At the EAM (force field) level, trigonal Fe8MoW3 in P3m1 ((10-10) plane strained biaxially by +2%) shows a V/N of 13.2 Å³/atom. According to DFT-PBE, monoclinic Ag5In3O4 in C2/m (P = 4 GPa) has a V/N of 18.8 Å³/atom. According to DFT-PBE, tetragonal Li2Se7SrTa2 in I4/mmm (with the lattice vectors of Li2SrTa2S7) has a density of states within about 0.4 eV of the Fermi energy of 0.212 states/eV per atom. At the PET-OMat-S+D3(BJ) (machine-learned potential) level, orthorhombic Hf2O6Zr in C222 (P = 1.5 GPa) shows a V/N of 24.3 Å³/atom. In experiments on InN (P63mc), the volume is 15.39 Å³/atom (diffraction). According to DFT-r2SCAN, cubic InN (indium(III) nitride) in Pa-3 has a V/N of 14.5 Å³/atom. Experimentally, GaAs (F-43m) has a Young's modulus of 117 GPa, a transverse speed of sound of 3.35 km/s (300 K) and a Debye temperature of 344 K (0 K). Experimentally, GaAs (zincblende, F-43m) has a shear modulus of 48.8 GPa (isotropic polycrystal average). At the RPBE level, wurtzite gallium(III) arsenide in P63mc shows a Voigt–Reuss–Hill shear modulus of 38.69 GPa, an E_VRH of 94.45 GPa, an E − E_ZB of 14.75 meV per atom, a v_t (polycrystal) of 2.840 km/s and a θ_D^el of 319.8 K. At the DFT-PBE level, a 2D form of CdCl4Zn shows a lattice parameter along the a axis of 3.754 Å, a lattice constant b of 12.99 Å, an average nearest-neighbor distance of 2.524 Å, a thickness excluding van der Waals radii of 2.996 Å, a shortest Cd–neighbor distance in the first coordination shell of 2.646 Å and a longest Cd bond length in the first coordination shell of 2.704 Å. According to HSE06@PBE, tetragonal CaO6SrZr2 in P4/mmm has a calculated lowest direct band-gap energy E_dir of 5.620 eV. At the DFT-r2SCAN level, a 2D form of GaInSe2 (remark: doubtful) shows an IP of 6.04 eV. At the DFT-PBEsol level, SrPbZr2O6 in I-42m shows a theoretical density of 6.876 g cm⁻³, an average nearest-neighbor distance of 2.193 Å, a lattice parameter along the a axis of 5.758 Å, a c-axis length of 8.352 Å and an avg. NN distance at the Zr site (6 neighbors) of 2.090 Å. According to DFT-r2SCAN, orthorhombic NbSi8W3 in Cmmm (remark: doubtful: it includes the strain energy of another functional's geometry) has a formation enthalpy of -0.33 eV per atom. At the DFT (LDA) level, MgMn2S4 in Fd-3m (-1.5% uniaxial strain along [110]) shows a theoretical density of 3.776 g cm⁻³, an average nearest-neighbor distance of 2.305 Å, a shortest Mg–neighbor distance in the first coordination shell of 2.362 Å, a longest Mg bond length in the first coordination shell of 2.366 Å and an average lateral strain of 0.560 %. At the DFT (LDA) level, tetragonal Al2CoCu in P4/mmm (remark: without LO-TO splitting) shows an ω_max(Γ) of 383 cm-1. At the DFT-PBEsol level, a 2D form of GeI2 (germanium diiodide) shows an IP of 5.77 eV. According to DFT-PBE, cubic HgS2 in Pa-3 (remark: doubtful: the cell is unstable against strain in DFT) has an elastic constant C11 of 36.33 GPa, an elastic constant C12 of 45.78 GPa and an elastic constant C44 of 15.46 GPa. According to DFT-r2SCAN, rhombohedral N6Nb5Ta in R32 (P = 3 GPa) has a calculated energy band gap of 0.00 eV. According to DFT-r2SCAN, tetragonal CuRuTiW in P4mm has a V/N of 14.3 Å³/atom. At the DFT-PBE level, rhombohedral BIn5N6 in R3 shows a calculated energy band gap of 0.19 eV. At the LAK level, MoSi2-type CuHf2 shows a calculated energy band gap of 0.00 eV. According to PBEsol+U, tetragonal LaLiO7V2 in I-4m2 (uniaxial strain ε = +3% along [110]) has a reciprocal of the direction-averaged inverse hole effective mass of 1.440 m₀, an E(ε) − E(0) of 6.469 meV per atom and a uniaxial tensile stress (negative in compression) of 5.987 GPa. According to PET-OMat-S (machine-learned potential), monoclinic B2Co2FeNi in Cm has a formation enthalpy of -0.26 eV per atom. At the PET-OMat-S (machine-learned potential) level, trigonal C3MoSi2 in P3m1 shows a formation enthalpy of 0.04 eV per atom. At the DFT-PBE level, trigonal MoSSe3V in P3m1 shows a density of states within about 0.2 eV of the Fermi energy of 0.328 states/eV per atom, a degree of spin polarisation around E_F of -42.00 % and a highest spin moment of any atom of 0.677 μ_B. At the SevenNet-0 (machine-learned potential) level, orthorhombic MnNbZr in Imma (uniaxial strain ε = -1.6% along [001]) (remark: doubtful: it relaxed to a cell whose proportions differ from the given one's by over 8%) shows an E(ε) − E(0) of 0.729 meV per atom and a uniaxial tensile stress (negative in compression) of -0.906 GPa.